Q: What does PBEsol give for the (001) face of BeTl2GeTe4 (space group I-42m) (6.5 Å film) (remark: doubtful: the gap is so narrow that the bands may be crossed or inverted)?
A: The calculated minimum vertical band gap is 0.163 eV.

Q: What does HSE06 give for the (11-20) surface of Ga3AlN4 (space group R3m) (7.9 Å film)?
A: The calculated minimum vertical band gap is 2.926 eV.
As measured, Ga3AlN4 (alloy, P63mc) has a band gap of 3.95 eV (film, 106 nm, 300 K, spectroscopic ellipsometry).

Task: estimate the HSE06+D3(BJ) result for YClBr2 (space group C2/m).
Answer: calculated minimum vertical band gap 5.095 eV

Task: estimate the r²SCAN+D4 result for the (001) face of CsAuTeSe2 (space group C2/c) (14.5 Å film).
Answer: calculated minimum vertical band gap 1.717 eV

Q: What does HSE06 give for the (11-20) surface of GaAlAsSb (space group R3m) (6.3 Å film)?
A: The calculated minimum vertical band gap is 0.821 eV.

Q: What does HSE06 give for the (11-20) face of MgBe2Zn2S5 (space group R3m) (3.7 Å film)?
A: The calculated minimum vertical band gap is 4.363 eV.

Q: What does HSE12 give for the (100) face of Fr2NbSeBr5 (space group I4mm) (11.3 Å film)?
A: The calculated minimum vertical band gap is 2.761 eV.

Task: estimate the HISS result for Ca2MgWN4 (space group Pmn21).
Answer: calculated minimum vertical band gap 4.393 eV and orientationally averaged effective hole mass (harmonic average) 2.358 m_0